First-principles data

Compound & Space group & System & Theory & Remark & Result & observed \\
\hline
cubic TiCu$_4$Al & F$\bar{4}$3m, no. 216 & - & MS-B86bl & - & electronic DOS in a window of about ±0.2 eV centered on the Fermi energy 0.820 states/eV per atom & - \\
monoclinic Nb$_2$ZrTiS$_4$Se$_4$ & C2/m, no. 12 & - & HSE06+D3(BJ) & - & theoretical E$_{gap}$ 0.00 eV & - \\
monoclinic Sb$_2$S$_2$Te & Cm, no. 8 & - & HSE06+D3(BJ) & - & theoretical E$_{gap}$ 0.87 eV & - \\
cubic MgIrCuAl & F$\bar{4}$3m, no. 216 & - & r2SCAN & - & electronic DOS in a window of about ±0.2 eV centered on the Fermi energy 0.326 states/eV per atom; mean magnitude of the group velocity on the Fermi surface 8.716 10⁵ m/s; directionally averaged bare plasma frequency 7.165 eV; orientation-averaged ρλ product 9.274 10⁻¹⁶ Ω m² & - \\
LiPdP & F-43m & - & WC & - & theoretical E$_{gap}$ 0.00 eV & - \\
CaH2CdO2Cl2 & P3m1 & - & BEEF-vdW & - & stiffness matrix element C33 20.97 GPa; stiffness matrix element C44 6.81 GPa; ν (Hill average) 0.303; polycrystalline P-wave velocity 3.661 km s⁻¹; transverse acoustic velocity v$_T$ in polycrystalline form 1.946 km s⁻¹; θ$_D$ from the mean sound velocity 252.4 K & - \\
tetragonal WO$_3$ & P4/nmm, no. 129 & - & PBEsol & - & formation energy from the elements -2.20 eV/atom & WO3 (P21/c): formation enthalpy = -843.4 kJ/mol \\
trigonal Ni$_2$AuSn$_2$ & P3m1, no. 156 & - & r2SCAN & - & wavenumber of the lowest-lying optical phonon at the Brillouin zone centre (negative if imaginary) 60.12 cm^-1 & - \\
tetragonal Sc$_2$GaAlN$_4$ & P4/mmm, no. 123 & +1.2% equibiaxial strain in (001) & PBEsol & - & theoretical E$_g$ (direct) 0.754 eV & - \\
tetragonal LiBaOH & P4/nmm, no. 129 & - & MACE-MPA-0 (machine-learned potential) & - & mean atomic volume 14.9 Å3/atom & - \\
tetragonal Ta$_3$In & P4/mmm, no. 123 & +1.2% equibiaxial strain in (100) & mBEEF & - & electronic DOS in a window of about ±0.2 eV centered on the Fermi energy 0.525 states/eV per atom; mean magnitude of the group velocity on the Fermi surface 3.673 10⁵ m/s; E$_{strain}$ 3.479 meV per atom; direction-averaged in-plane stress σ$_{ip}$ (positive for tension) 2.683 GPa & - \\
cubic K$_2$HfWO$_6$ & Fm$\bar{3}$m, no. 225 & - & TPSSh & - & theoretical E$_g$ (direct) 2.865 eV & - \\
orthorhombic ScInAuAl & Pmmm, no. 47 & - & revTPSS & doubtful & mean magnitude of the group velocity on the Fermi surface 6.789 10⁵ m/s & - \\
tetragonal ordered Ba$_{0.5}$Sr$_{0.5}$Zn & P4/mmm, no. 123 & - & rMS-RPBEl & - & formation energy from the elements -0.11 eV/atom & - \\
Ba2BiSbO6 & R-3 & - & PBEsol & - & low-frequency dielectric constant 32.0 & - \\
tetragonal RbIn$_4$I$_5$ & I4/m, no. 87 & +2.25% biaxial strain in (001), no Poisson relaxation & PBE0+SOC & - & wavenumber of the lowest-lying optical phonon at the Brillouin zone centre (negative if imaginary) 17.38 cm^-1 & - \\
tetragonal AgAl$_3$As$_2$Se$_2$ & P$\bar{4}$m2, no. 115 & - & LDA & - & formation energy from the elements -0.51 eV/atom & - \\
monoclinic GaSBr & C2/m, no. 12 & - & BEEF-vdW & without LO-TO splitting & top zone-centre optical mode 350 cm^-1 & - \\
trigonal HfSn$_2$O$_6$ & P$\bar{3}$1m, no. 162 & same cell size and shape as HfPt$_2$O$_6$ & r2SCAN & - & low-frequency dielectric constant 14.2 & - \\
CoSb2-type IrN$_2$ & - & +2.4% strain along the [010] axis, no transverse cell relaxation & rev-vdW-DF2 & - & theoretical E$_g$ (direct) 1.080 eV & - \\
rhombohedral LaAlO3 & R-3c & -4.5% biaxial strain in the (0001) plane & vdW-DF-cx & - & mean atomic volume 10.2 Å3/atom & unstrained LaAlO3 (R-3c): volume = 10.85 Å³/atom (diffraction) \\
triclinic ScAsS$_2$ & P1, no. 1 & - & PET-MAD-S 1.6+D3(BJ) (machine-learned potential) & - & formation energy from the elements -1.44 eV/atom & - \\
C49 HfSi$_2$ & - & under 16 GPa & MACE-MPA-0 (machine-learned potential) & - & mean atomic volume 14.8 Å3/atom & HfSi2 (Cmcm) at ambient pressure: volume = 16.23 Å³/atom (diffraction) \\
Cd2HgSeTe2 & C2 & - & HSE06 & - & theoretical E$_{gap}$ 0.97 eV & - \\
rhombohedral Al$_4$BAs$_5$ & R3m, no. 160 & - & PBEsol & without LO-TO splitting & top zone-centre optical mode 624 cm^-1 & - \\
cubic LuAg$_2$In & Fm$\bar{3}$m, no. 225 & - & r2SCAN & - & density 10.40 g/cm³; mean distance to the closest neighbouring atom 2.971 angstrom; cell parameter a 6.861 angstrom; average distance from the Lu site to its 8 nearest neighbors 2.971 angstrom & - \\
tetragonal HfRh$_4$Zn$_2$Al & P4/mmm, no. 123 & - & PBEsol & - & room-temperature resistivity 8.1 μΩ-cm & - \\
cubic NbNiAl & F$\bar{4}$3m, no. 216 & - & HSE06 & doubtful: it includes the strain energy of another functional's geometry & formation energy from the elements -0.39 eV/atom & - \\
trigonal YGa$_4$ScN$_6$ & P3m1, no. 156 & - & GW (G0W0 from PBE) & - & theoretical E$_g$ (direct) 2.947 eV & - \\
orthorhombic RhAsSe & Pca2$_1$, no. 29 & same cell size and shape as RhAsS & LDA & - & theoretical E$_g$ (direct) 1.500 eV & - \\
ordered AlTe0.25Se0.25S0.5 & #160 & at 2 GPa & rVV10 & - & theoretical E$_{gap}$ 0.52 eV & - \\
YTiC & P4/nmm & - & PBEsol & - & formation energy from the elements -0.24 eV/atom & - \\